{"formula": "W2TaB2", "sg": "P4/mbm", "xc": "GGA-PBEsol", "remark": "without LO-TO splitting", "highest zone-center phonon frequency [cm-1]": 592}
{"formula": "trigonal Hf1 O8 W2", "sg": "P-3m1, trigonal", "xc": "r2SCAN+D3(BJ)", "remark": "without LO-TO splitting", "highest zone-center phonon frequency [cm-1]": 1060}
{"formula": "tetragonal Ca1 Li1 Mg1", "sg": "I4mm, tetragonal", "xc": "GGA-PBEsol", "remark": "without LO-TO splitting", "highest zone-center phonon frequency [cm-1]": 289}
{"formula": "rhombohedral Ba1 Pd2 Sn1", "sg": "R-3m, rhombohedral", "xc": "r²SCAN", "remark": "without LO-TO splitting", "highest zone-center phonon frequency [cm-1]": 183}
{"formula": "RuAuZn2", "sg": "Fm-3m", "xc": "PET-MAD-S 1.6 (machine-learned potential)", "remark": "without LO-TO splitting", "highest zone-center phonon frequency [cm-1]": 198}
{"formula": "trigonal Hg1 Se2 Te2 Zn3", "sg": "P3m1, trigonal", "case": "+1.5% uniaxial strain along [11-20]", "xc": "r²SCAN", "remark": "without LO-TO splitting", "highest zone-center phonon frequency [cm-1]": 215}
{"formula": "A15 Ti3Pt", "case": "+2% biaxial strain in the (111) plane, other dimensions held", "xc": "MEAM (force field)", "remark": "without LO-TO splitting", "highest zone-center phonon frequency [cm-1]": 352}
{"formula": "WZ InAs", "case": "+1.6% uniaxial strain along [0001], other dimensions held", "experiment": "InAs (P63mc): highest zone-centre phonon 217.2 cm⁻¹ (nanostructure, 78 K, Raman scattering)", "xc": "GFN1-xTB (tight binding)", "remark": "without LO-TO splitting", "highest zone-center phonon frequency [cm-1]": 226}
{"formula": "YMgAl4", "sg": "F-43m", "xc": "N12", "remark": "without LO-TO splitting", "highest zone-center phonon frequency [cm-1]": 409}
{"formula": "MgGa2GeN4", "sg": "I-42m", "xc": "BEEF-vdW", "remark": "without LO-TO splitting", "highest zone-center phonon frequency [cm-1]": 676}
{"formula": "monoclinic As1 S2 Sb2", "sg": "C2/m, monoclinic", "case": "at 1 GPa", "xc": "rVV10", "remark": "without LO-TO splitting", "highest zone-center phonon frequency [cm-1]": 299}
{"formula": "tetragonal Ba2 O6 Sc1 Ta1", "sg": "I4/m, tetragonal", "case": "on the lattice of Sr2ScTaO6", "xc": "r²SCAN", "remark": "without LO-TO splitting", "highest zone-center phonon frequency [cm-1]": 889}
{"formula": "hexagonal Si5 Zr3", "sg": "P-62m, hexagonal", "xc": "HSE", "remark": "without LO-TO splitting", "highest zone-center phonon frequency [cm-1]": 434}
{"formula": "Au3SF2", "sg": "Immm", "case": "+0.8% uniaxial strain along [100]", "xc": "HSE06+D3(BJ)", "remark": "without LO-TO splitting", "highest zone-center phonon frequency [cm-1]": 369}
{"formula": "tetragonal Au1 K5 O2 S1", "sg": "P4/mmm, tetragonal", "xc": "SevenNet-l3i5 (machine-learned potential)", "remark": "without LO-TO splitting", "highest zone-center phonon frequency [cm-1]": 553}
{"formula": "tetragonal Mo1 Ni1 Ti2", "sg": "P4/mmm, tetragonal", "xc": "GGA-PBEsol", "remark": "without LO-TO splitting", "highest zone-center phonon frequency [cm-1]": 309}
{"formula": "2H-VTe2", "sg": "P6_3/mmc, hexagonal", "xc": "r2SCAN+D3(BJ)", "remark": "without LO-TO splitting", "highest zone-center phonon frequency [cm-1]": 301}
{"formula": "MgHg2ZnSe4", "sg": "R3m", "case": "+2.4% uniaxial strain along [0001], other dimensions held", "xc": "SevenNet-0 (machine-learned potential)", "remark": "without LO-TO splitting", "highest zone-center phonon frequency [cm-1]": 247}
{"formula": "Sc2Co3Ir", "sg": "R-3m", "xc": "SevenNet-l3i5 (machine-learned potential)", "remark": "without LO-TO splitting", "highest zone-center phonon frequency [cm-1]": 287}
{"formula": "IrCoCuAl", "sg": "F-43m", "xc": "SOGGA11", "remark": "without LO-TO splitting", "highest zone-center phonon frequency [cm-1]": 303}
{"formula": "rhombohedral F6 Ni1 Pb1", "sg": "R-3, rhombohedral", "xc": "GGA-PBEsol", "remark": "without LO-TO splitting", "highest zone-center phonon frequency [cm-1]": 452}
{"formula": "antiperovskite Co3AlC", "xc": "HSE", "remark": "doubtful: the cells may be in different spin or electronic states, so their differences needn't come from the stated change; without LO-TO splitting", "highest zone-center phonon frequency [cm-1]": 641}
{"formula": "cubic As1 Ba2 O6 Ta1", "sg": "Fm-3m, cubic", "xc": "SevenNet-0+D3(BJ) (machine-learned potential)", "remark": "without LO-TO splitting", "highest zone-center phonon frequency [cm-1]": 735}
{"formula": "tetragonal Ga3 La1 Sc2", "sg": "P4/mmm, tetragonal", "case": "-0.8% biaxial strain in the (001) plane", "xc": "GGA-PBEsol", "remark": "without LO-TO splitting", "highest zone-center phonon frequency [cm-1]": 228}
{"formula": "PdAuCuZn", "sg": "Pmmm", "xc": "GGA-PBEsol", "remark": "without LO-TO splitting", "highest zone-center phonon frequency [cm-1]": 212}
{"formula": "rhombohedral In1 La1 Te2", "sg": "R3m, rhombohedral", "case": "+1% uniaxial strain along [11-20]", "xc": "GGA-PBEsol", "remark": "without LO-TO splitting", "highest zone-center phonon frequency [cm-1]": 130}
{"formula": "rhombohedral Ca2 Ge1 I6", "sg": "R-3m, rhombohedral", "xc": "PET-OMAD-S+D3(BJ) (machine-learned potential)", "remark": "without LO-TO splitting", "highest zone-center phonon frequency [cm-1]": 244}
{"formula": "CoPb2", "sg": "I4/mcm", "xc": "r²SCAN", "remark": "without LO-TO splitting", "highest zone-center phonon frequency [cm-1]": 145}
{"formula": "tetragonal Ge9 Si1", "sg": "I-4m2, tetragonal", "case": "+1.6% uniaxial strain along [110]", "xc": "Tersoff (force field)", "remark": "without LO-TO splitting", "highest zone-center phonon frequency [cm-1]": 429}
{"formula": "trigonal Ag1 Cs1 F6 Hf1", "sg": "P312, trigonal", "xc": "r²SCAN", "remark": "without LO-TO splitting", "highest zone-center phonon frequency [cm-1]": 577}
{"formula": "orthorhombic PbCl2", "case": "at 8 GPa", "xc": "GGA-PBEsol", "remark": "without LO-TO splitting", "highest zone-center phonon frequency [cm-1]": 257}
{"formula": "tetragonal Cd1 K2 O4 Sn1", "sg": "I-4, tetragonal", "xc": "MACE-MPA-0 (machine-learned potential)", "remark": "doubtful: it relaxed to a cell whose proportions differ from the given one's by over 8%; without LO-TO splitting", "highest zone-center phonon frequency [cm-1]": 620}